{"formula": "H2SeO3", "sg": "P1, no. 1", "case": "at 6 GPa", "xc": "PBE0@PBE", "theoretical band gap [eV]": 6.39}
{"formula": "Ga2Al3P5", "sg": "C2", "case": "on the lattice of Ga2Al3As5", "xc": "LDA", "theoretical lowest direct bandgap [eV]": 1.700}
{"formula": "delafossite copper indium oxide", "case": "+1.5% biaxial strain in the (11-20) plane", "xc": "PET-OMAD-S (machine-learned potential)", "remark": "without LO-TO splitting", "top zone-centre optical mode [1/cm]": 625, "experiment": "unstrained CuInO2 (3-layer polytype, R-3m): highest zone-centre phonon = 678 cm⁻¹ (powder, Raman)"}
{"formula": "H12CuSnN2O6", "sg": "P-1, no. 2", "case": "+3% biaxial strain in the (100) plane", "xc": "rev-vdW-DF2", "net spin moment [μB per atom]": 0.05}
{"formula": "La2NiAl8", "sg": "P4/mmm, no. 123", "xc": "MACE-MPA-0 (machine-learned potential)", "heat of formation [eV atom⁻¹]": -0.36}
{"formula": "ordered PbSn0.5Ge0.5F4", "sg": "P4mm, no. 99", "xc": "mBJ", "reciprocal of the direction-averaged inverse hole effective mass [m₀]": 2.748}
{"formula": "Cr3CoS4Br4", "case": "sheet, +2.4% uniaxial strain along a shortest lattice vector", "xc": "PBEsol", "a [Å]": 4.704, "b-axis lattice constant [Å]": 6.873, "average nearest-neighbor distance [Å]": 2.345, "vertical height h between the lowest and highest atoms [Å]": 5.534, "shortest center-to-vertex distance in the Br coordination polyhedron [Å]": 2.402, "maximum first-shell bond length around bromine [Å]": 2.487}
{"formula": "cubic Laves phase LuAl2", "sg": "Fd-3m, no. 227", "xc": "PBEsol+D3(BJ)", "bulk modulus K [GPa]": 96}
{"formula": "Ti3Se5Te", "sg": "P3m1, no. 156", "xc": "r2SCAN+rVV10", "average DOS within approximately ±0.2 eV of the Fermi level [states/eV per atom]": 0.255}
{"formula": "ordered W0.25Mo0.75S1.5Te0.5", "sg": "Imm2, no. 44", "case": "-3% biaxial strain in the (010) plane", "xc": "r2SCAN+D3(BJ)", "theoretical band gap [eV]": 0.25}
{"formula": "antifluorite potassium sulfide", "xc": "GW (G0W0@PBE)", "theoretical lowest direct bandgap [eV]": 4.152}
{"formula": "manganese telluride", "sg": "Cmc21, no. 36", "xc": "MACE-MPA-0+D3(BJ) (machine-learned potential)", "remark": "doubtful", "V/N [Å³/atom]": 31.4, "experiment": "MnTe (P63/mmc): volume = 25.70 Å³/atom (300 K, diffraction)"}
{"formula": "Zr3SiC4", "sg": "P-43m, no. 215", "xc": "PBEsol", "mass per unit volume [g/cm^3]": 4.990, "average nearest-neighbor distance [Å]": 2.033, "a [Å]": 4.883, "mean Zr-site bond distance (CN = 4) [Å]": 2.175}
{"formula": "cubic perovskite BaNbO3", "sg": "Pm-3m", "case": "-3% biaxial strain in the (001) plane", "xc": "PBE", "V/N [Å³/atom]": 13.5, "experiment": "unstrained BaNbO3 (Pm-3m): volume = 13.18 Å³/atom (diffraction)"}
{"formula": "Sr2HfTiO6", "sg": "Pmm2", "xc": "PBE", "V/N [Å³/atom]": 13.4}
{"formula": "ZrTaGe2", "sg": "Pmm2", "xc": "PW91", "theoretical band gap [eV]": 0.00}
{"formula": "Co3Fe", "sg": "Pm-3m, no. 221", "xc": "EAM (force field)", "longitudinal sound velocity v_l (polycrystalline) [km s⁻¹]": 5.158, "transverse sound velocity v_t of the polycrystalline aggregate [km s⁻¹]": 2.425, "Debye temperature (elastic) [K]": 362.5}
{"formula": "ThMnSe3", "sg": "Cmcm, no. 63", "xc": "SevenNet-l3i5 (machine-learned potential)", "remark": "not the ground state", "heat of formation [eV atom⁻¹]": -1.22}
{"formula": "RuSi2", "sg": "Fm-3m, no. 225", "xc": "r2SCAN", "V/N [Å³/atom]": 15.0}
{"formula": "CdBrI", "case": "2D sheet", "xc": "PBE", "remark": "doubtful", "ionization potential [eV]": 6.62}
{"formula": "LaAuO2", "sg": "R-3m", "xc": "PBE", "mass per unit volume [g/cm^3]": 7.691, "a [Å]": 3.898}
{"formula": "LiCuS", "sg": "F-43m", "xc": "HSE06", "theoretical lowest direct bandgap [eV]": 2.404}
{"formula": "ordered In0.5Ga0.5N", "sg": "R3m, no. 160", "case": "+2.25% biaxial strain in the (0001) plane, other dimensions held", "xc": "revPBE+D3", "remark": "doubtful: the gap is so narrow that the bands may be crossed or inverted", "theoretical band gap [eV]": 0.13, "experiment": "In0.5Ga0.5N (alloy, wurtzite, P63mc): band gap = 1.75 eV (film, 295 K, optical absorption)"}
{"formula": "CsSc3Au2Te6", "sg": "C2/m", "case": "-0.75% uniaxial strain along [010]", "xc": "LDA", "a [Å]": 17.30, "b-axis lattice constant [Å]": 4.115, "lattice parameter c [Å]": 10.35, "mass per unit volume [g/cm^3]": 6.883, "average nearest-neighbor distance [Å]": 2.853, "shortest center-to-vertex distance in the Sc coordination polyhedron [Å]": 2.810}
{"formula": "stibiocolumbite (SbNbO4)", "case": "-0.5% biaxial strain in the (001) plane", "xc": "PBEsol", "low-frequency dielectric constant": 64.1}
{"formula": "ordered Ge1.5Sn1.5N4", "sg": "Pm, no. 6", "xc": "mBJ", "theoretical band gap [eV]": 1.84}
{"formula": "In3P2As", "sg": "P3m1, no. 156", "xc": "SevenNet-0 (machine-learned potential)", "V/N [Å³/atom]": 27.3}
{"formula": "ordered Ba0.5Sr0.5HfO3", "sg": "Fm-3m, no. 225", "xc": "optB86b-vdW+U", "average electron effective mass [m₀]": 0.47}
{"formula": "La2ScInO6", "sg": "P4/mmm, no. 123", "xc": "PBEsol", "average electron effective mass [m₀]": 0.80}
{"formula": "cubic barium fluoride", "case": "-2% biaxial strain in the (110) plane", "xc": "PW91", "lowest zone-center optical phonon frequency (negative if imaginary) [1/cm]": 171.0}
{"formula": "tetragonal potassium hexachlorostannate", "xc": "MACE-MPA-0+D3(BJ) (machine-learned potential)", "V/N [Å³/atom]": 27.4, "experiment": "volume = 27.61 Å³/atom (diffraction)"}
{"formula": "Hg4TeSe3", "sg": "P-43m", "case": "+2% biaxial strain in the (001) plane", "xc": "PBEsol", "theoretical band gap [eV]": 0.00}